DFT results

- Zr₂PdAs₃ [P4̄m2]: PET-MAD-S 1.6 (machine-learned potential) modulus of rigidity (Hill average) 33.99 GPa, E_Hill 92.61 GPa, second-order elastic constant C11 169.8 GPa, second-order elastic constant C12 101.7 GPa, second-order elastic constant C13 76.84 GPa, second-order elastic constant C33 162.7 GPa
- ScZr₃C [Pm3̄m]: LDA near-Fermi-level density of states (DOS, window half-width ≈ 0.2 eV) 0.984 states/eV per atom
- NaSbTe2 [R-3m]: HSE06 theoretical bandgap energy 1.1 eV [lab value: NaSbTe2 (alloy, Fm-3m): band gap 0.47 eV]
- BeHgS₂ [Pmc2₁]: PBEsol m_e* 0.18 m_e
- Al₂Ga₂N₃As [Cm]: HISS energy of mixing ΔE_mix (reference states: Ga₄N₃As and Al₄N₃As, both in space group Cm) -30.12 meV atom⁻¹
- zincblende MgSe, biaxially strained by -1.6% in the (001) plane: r2SCAN mass density 3.312 g cm⁻³, mean NN distance 2.563 Å, shortest Se–neighbor distance in the first coordination shell 2.563 Å, longest Se bond length in the first coordination shell 2.563 Å, relative change in the (001) interplanar spacing 2.117 % [lab value: unstrained MgSe (cubic): density 4.2 g/cm³]
- Ta₄Ti₃ [P6/mmm]: r2SCAN+SOC volume per atom 18 A^3/atom
- TaVGe₂Si₂ [C2/m]: PBEsol room-temperature resistivity 12 uOhm cm
- MoW₂AlN₄ [P3m1]: PBEsol (remark: without LO-TO splitting) highest optical phonon frequency at Γ 790 cm^-1
- CaO, -0.8% uniaxial strain parallel to [110]: PBEsol volume per atom 14 A^3/atom [lab value: unstrained CaO (Fm-3m): volume 13.95 Å³/atom (298 K, diffraction)]
- ordered Sn₀.₁₂₅Ge₀.₁₂₅Si₀.₇₅ [Pmm2]: GFN1-xTB (tight binding) (remark: without LO-TO splitting) highest optical phonon frequency at Γ 461 cm^-1
- MgCd3S2Se2 [R3m], at 1.5 GPa: r2SCAN ΔV/V -2.541 %
- PCl₃ [P6₃], under 0.5 GPa: LDA lowest ω_opt(Γ) (< 0 if imaginary) 65.77 cm^-1
- CdYAsSe [R3m]: PET-OMat-S (machine-learned potential) modulus of rigidity (Hill average) 7.15 GPa, E_Hill 20.27 GPa, second-order elastic constant C11 50.54 GPa, second-order elastic constant C12 33.85 GPa, second-order elastic constant C13 35.26 GPa, second-order elastic constant C33 65.02 GPa
- AuAlS₂ [I4/mcm]: HSE06 lowest ω_opt(Γ) (< 0 if imaginary) -262.0 cm^-1
- VTe₄ [C2/c]: LDA near-Fermi-level density of states (DOS, window half-width ≈ 0.4 eV) 0.551 states/eV per atom, maximum atom-resolved spin moment 0.001 μB